With DFT (PBEsol), we obtain for a neutral lanthanum vacancy in LaAgOSe in P4/nmm (supercell of 32 atoms) a computed widest gap near the Fermi level of 1.280 eV and a computed gap between filled and empty levels of 0.000 eV. Calculations on a neutral phosphorus antisite on the arsenic site in In₄P₃As in P3m1 (supercell of 32 atoms) with DFT (r2SCAN) yield a computed widest gap near the Fermi level of 0.806 eV and a computed gap between filled and empty levels of 0.806 eV. With r²SCAN+rVV10, we obtain for Cs2AuBr7 in I4/mmm a computed widest gap near the Fermi level of 1.372 eV and a computed gap between filled and empty levels of 1.372 eV. With hybrid DFT (HSE06), we obtain for NiTa2O6 in P42/mnm a computed widest gap near the Fermi level of 4.367 eV, a computed gap between filled and empty levels of 4.367 eV and a largest spin moment on one atom of 1.759 μB. In the lab, NiTa2O6 (P42/mnm) shows an ordered moment of 1.6 μB (for Ni, 1.5 K, neutron powder diffraction). With HSE06+D3(BJ), we obtain for a neutral tellurium vacancy in AuInTe₂ in Pbcn (supercell of 32 atoms) a computed widest gap near the Fermi level of 0.776 eV and a computed gap between filled and empty levels of 0.776 eV. With DFT (LDA), we obtain for Al₄PAsSb₂ in R3m a computed widest gap near the Fermi level of 0.445 eV and a computed gap between filled and empty levels of 0.445 eV. Calculations on Te substituting for Mo in wolframite-type MgMoO4 in P2/c (1 in 4) with MN15 yield a computed widest gap near the Fermi level of 6.078 eV and a computed gap between filled and empty levels of 6.078 eV. Experimentally, undoped MgMoO4 (C2/m) has a band gap of 4.97 eV (single crystal, optical absorption edge). With DFT (PBEsol), we obtain for an oxygen-on-nitrogen substitution (site 1 of 3) in Mg₂TiSiN₄ in Pmn2₁ (1 out of 16) (remark: doubtful: the moment doesn't fit the electron count, so bands are partly filled on this k-mesh) a computed widest gap near the Fermi level of 2.474 eV and a computed gap between filled and empty levels of 0.000 eV. Calculations on an iodine-on-selenium substitution (next to 2 Hg and 2 Zn) in HgZn₂SSe₂ in Cm (1 out of 12) with hybrid DFT (HSE06) yield a computed widest gap near the Fermi level of 1.318 eV and a computed gap between filled and empty levels of 0.000 eV. With DD-RSH-CAM, we obtain for Mo substituting for Ta in Ta2O5 in Cmmm (8.33% Mo) (remark: doubtful) a computed widest gap near the Fermi level of 3.318 eV. Experimentally, undoped Ta2O5 (phase not stated) has a band gap of 4.0 eV (approximate). Calculations on an iodine-on-tellurium substitution (6-fold site) in BaZnTe₂O₇ in Ama2 (1 out of 8) with HISS yield a computed widest gap near the Fermi level of 1.841 eV, a computed gap between filled and empty levels of 1.785 eV, a net spin moment of the cell of 1 μB and a largest spin moment on one atom of 0.177 μB. With DFT (r2SCAN), we obtain for a neutral sulfur vacancy (site 1 of 5) in MgZn₅S₅Se in P3m1 (supercell of 36 atoms) a computed widest gap near the Fermi level of 2.267 eV and a computed gap between filled and empty levels of 2.267 eV. Calculations on a nitrogen-on-oxygen substitution (5-fold site) in Na₂BaMgP₂O₈ in P3̄ (1 out of 24) with N12-SX yield a computed widest gap near the Fermi level of 4.039 eV, a computed gap between filled and empty levels of 1.920 eV, a net spin moment of the cell of 1 μB and a largest spin moment on one atom of 0.573 μB. Calculations on Cd₂Sn₂PSb₃ in C2 with r²SCAN0 (remark: doubtful) yield a computed widest gap near the Fermi level of 1.028 eV and a computed gap between filled and empty levels of 1.028 eV. Calculations on In substituting for Mg in MgZn3S4 in Pmm2 (1 in 4) with RS-DDH (remark: doubtful: the moment doesn't fit the electron count, so bands are partly filled on this k-mesh) yield a computed widest gap near the Fermi level of 2.401 eV, a computed gap between filled and empty levels of 0.000 eV, a net spin moment of the cell of 0.750 μB and a largest spin moment on one atom of 0.236 μB. Measurements on Zn0.75Mg0.25S (alloy, P63mc) find a band gap of 3.95 eV (film, 300 K, optical transmission). With rev-vdW-DF2, we obtain for Mo₄S₄SeTe₃ in Cm a computed widest gap near the Fermi level of 0.544 eV and a computed gap between filled and empty levels of 0.544 eV. With DD-r²SCANH, we obtain for NiV2F12 in P-1 a computed widest gap near the Fermi level of 4.404 eV, a computed gap between filled and empty levels of 4.404 eV and a largest spin moment on one atom of 1.824 μB. With hybrid DFT (HSE06), we obtain for MgZnSnO₄ in Imma a computed widest gap near the Fermi level of 3.287 eV and a computed gap between filled and empty levels of 3.287 eV. Calculations on CoSeBr in P1̄ with r²SCANh yield a computed widest gap near the Fermi level of 1.740 eV and a computed gap between filled and empty levels of 1.740 eV. Calculations on a cadmium-on-strontium substitution in tetragonal strontium hafnate (1 out of 8) with hybrid DFT (HSE06) yield a computed widest gap near the Fermi level of 5.091 eV. Experiment gives undoped SrHfO3 (cubic perovskite, Pm-3m) a band gap of 6.1 eV. Calculations on a neutral iodine vacancy (site 1 of 3) in Na₄LiI₅ in Immm (supercell of 50 atoms) with DD-r²SCANH yield a computed widest gap near the Fermi level of 3.704 eV, a computed gap between filled and empty levels of 1.788 eV, a net spin moment of the cell of 1 μB and a largest spin moment on one atom of 0.011 μB. With hybrid DFT (HSE06), we obtain for a silver-on-copper substitution in copper indium telluride (CuInTe₂) in I4̄2d (1 out of 8) a computed widest gap near the Fermi level of 1.025 eV and a computed gap between filled and empty levels of 1.025 eV. Measurements on undoped CuInTe2 (I-42d) find a band gap of 0.95 eV. With hybrid DFT (HSE06), we obtain for a palladium-on-silicon substitution (site 7 of 7) in 21R-silicon carbide (4.76% Pd substitution) (remark: doubtful: this method may have relaxed the cell to another structure than the given one) a computed widest gap near the Fermi level of 0.636 eV and a computed gap between filled and empty levels of 0.636 eV. As measured, undoped SiC (21R, R3m) has a band gap of 2.86 eV (4.2 K, indirect, exciton gap (exciton binding energy not added)). With DFT (r2SCAN), we obtain for a nitrogen-on-oxygen substitution in hafnium oxide (HfO₂) in Pbcn (1 out of 16) a computed widest gap near the Fermi level of 2.974 eV and a computed gap between filled and empty levels of 1.615 eV. Measurements on undoped HfO2 (phase not stated) find a band gap of 6.0 eV. With r²SCAN+rVV10, we obtain for a zirconium-on-titanium substitution (site 2 of 5) in HfTi₅N₄O₆ in Cm (1 out of 15) a computed widest gap near the Fermi level of 2.054 eV and a computed gap between filled and empty levels of 2.054 eV. With r²SCAN+rVV10, we obtain for lead tetragermanate (PbGe₄O₉) in C2 a computed widest gap near the Fermi level of 4.307 eV and a computed gap between filled and empty levels of 4.307 eV. With vdW-DF-cx, we obtain for HfS3 in P21/m a computed widest gap near the Fermi level of 0.992 eV and a computed gap between filled and empty levels of 0.992 eV. When HfS3 (P21/m) is measured, the optical gap is 1.95 eV (ZrSe3 type, diffuse reflectance spectroscopy). With hybrid DFT (HSE06), we obtain for a neutral phosphorus vacancy in ThP₂S₆ in P4₂/m (supercell of 36 atoms) a computed widest gap near the Fermi level of 1.782 eV, a computed gap between filled and empty levels of 1.782 eV, a net spin moment of the cell of 1 μB and a largest spin moment on one atom of 0.247 μB. Calculations on a neutral selenium vacancy in SrScAgSSe₂ in Cmcm (supercell of 36 atoms) with DFT (PBEsol) yield a computed widest gap near the Fermi level of 0.512 eV and a computed gap between filled and empty levels of 0.512 eV. With DFT (r2SCAN), we obtain for a silver-on-copper substitution in stannite-type Cu₂CdSiTe₄ (1 out of 8) a computed widest gap near the Fermi level of 0.685 eV and a computed gap between filled and empty levels of 0.685 eV. With r²SCAN+D3(BJ)-ATM, we obtain for a sulfur-on-chlorine substitution (site 1 of 3) in cesium tetrachloroaluminate (CsAlCl₄) in Pnma (1 out of 32) a computed widest gap near the Fermi level of 3.770 eV and a computed gap between filled and empty levels of 1.254 eV. Calculations on Hg₃Zn₅S₈ in Pm with DSH yield a computed widest gap near the Fermi level of 2.236 eV and a computed gap between filled and empty levels of 2.236 eV.